We ran MACE-MPA-0+D3(BJ) (machine-learned potential) on RbLiMgSe₂ (space group I4̄m2) and found that its volume is 25.5 Å³/atom. When AuBiOSe (space group P4/nmm) is calculated with DFT (LDA), the volume is 18.1 Å³/atom. When strontium pyrovanadate (Sr₂V₂O₇) (space group C2/m) is calculated with DFT-PBEsol, the volume is 16.2 Å³/atom. As measured, Sr2V2O7 (P41) has a volume of 14.50 Å³/atom (diffraction). When EuFeCoP₂ (space group I4̄m2) is calculated with MACE-MPA-0 (machine-learned potential), the volume is 14.8 Å³/atom. We ran CHGNet 0.3.0 (machine-learned potential) on dicalcium cuprate (Ca₂CuO₃) (space group Immm) (-2% (100) biaxial strain) and found that its volume is 12.5 Å³/atom. When unstrained Ca2CuO3 (Immm) is measured, the volume is 12.56 Å³/atom (diffraction). We ran DFT-PBEsol on TaAsSe (space group Pbcm) and found that its volume is 18.8 Å³/atom. When RbAgTe (space group P6₃/mmc) is calculated with PET-OMat-S+D3(BJ) (machine-learned potential), the volume is 33.5 Å³/atom. When LaLu2In3 (space group P4/mmm) is calculated with PET-OMat-S (machine-learned potential), the volume is 27.1 Å³/atom. We ran rVV10 on 2H-niobium disulfide (uniaxially strained by +1% along [112̄0]) and found that its volume is 19.8 Å³/atom. We ran r²SCAN+D3(BJ) on stannane (SnH₄) (space group C2/c) (under 3 GPa pressure) and found that its volume is 11.4 Å³/atom. We ran BEEF-vdW on Pd6Ag2B (space group Fm-3m) and found that its volume is 15.5 Å³/atom. When Au2In2BiSb (space group P-4m2) (+3% biaxial strain in the (001) plane) is calculated with DFT-PBEsol, the volume is 25.8 Å³/atom. We ran PET-OMAD-S (machine-learned potential) on Cu₂GaBSe₄ (space group I4̄) and found that its volume is 18.9 Å³/atom. When rutile germania (uniaxially strained by -2% along [001]) is calculated with SG4, the volume is 9.3 Å³/atom. In the lab, unstrained GeO2 (P42/mnm) shows a volume of 9.20 Å³/atom (diffraction). We ran SevenNet-0 (machine-learned potential) on RhPdAg₄ (space group Pmmm) and found that its volume is 16.9 Å³/atom. When TlTeS (space group P1) (+1.5% (001) biaxial strain) is calculated with r²SCAN+SOC, the volume is 32.1 Å³/atom. We ran PET-OMat-S (machine-learned potential) on LaWN2 (space group P4/mmm) and found that its volume is 14.5 Å³/atom. When SrGeP2O8 (space group C2/m) is calculated with mBEEF, the volume is 12.4 Å³/atom. Experiment gives SrGeP2O8 (C2/c) a volume of 12.17 Å³/atom (293 K, diffraction). When wurtzite gallium phosphide (space group P6₃mc) (+1% (112̄0) biaxial strain) is calculated with DFT (LDA), the volume is 20.0 Å³/atom. When unstrained GaP (F-43m) is measured, the volume is 20.24 Å³/atom (diffraction). When CsKNa2Te2 (space group P-3m1) is calculated with DFT-PBEsol, the volume is 36.4 Å³/atom. When TiZrSnSe₆ (space group R3) is calculated with r²SCAN+rVV10, the volume is 25.0 Å³/atom. We ran rVV10 on ordered InTe₀.₂₅Se₀.₅S₀.₂₅ (space group Cm) (-1.5% (100) biaxial strain) and found that its volume is 30.9 Å³/atom. When BeHgCdS3 (space group Imm2) is calculated with DFT-PBEsol, the volume is 20.9 Å³/atom. We ran optPBE-vdW on ordered CuAlSe₁.₅S₀.₅ (space group Pm) and found that its volume is 26.2 Å³/atom. When germanium diselenide (GeSe₂) (space group Pbcn) is calculated with MACE-MPA-0 (machine-learned potential) (remark: doubtful: it relaxed to a cell whose proportions differ from the given one's by over 8%), the volume is 25.5 Å³/atom. When ordered KLiSe₀.₅Te₀.₅ (space group P4mm) is calculated with DFT-r2SCAN, the volume is 27.2 Å³/atom. When Sr2LaNbO6 (space group C2/m) is calculated with AM05, the volume is 15.0 Å³/atom. When Si4GeSn3 (space group Cm) (-1% uniaxial strain along [100]) is calculated with DFT-r2SCAN, the volume is 25.4 Å³/atom. We ran r²SCAN+SOC on ordered Zr₄Al₀.₅In₀.₅ (space group P4/m) and found that its volume is 22.2 Å³/atom. We ran WC on Al2PSb (space group Pmc21) (at 6 GPa) and found that its volume is 22.7 Å³/atom. When ordered LaTe₀.₅S₀.₅ (space group R3m) is calculated with DFT-PBEsol, the volume is 28.5 Å³/atom. When KB₃S₅ (space group P1) is calculated with mBEEF, the volume is 21.4 Å³/atom.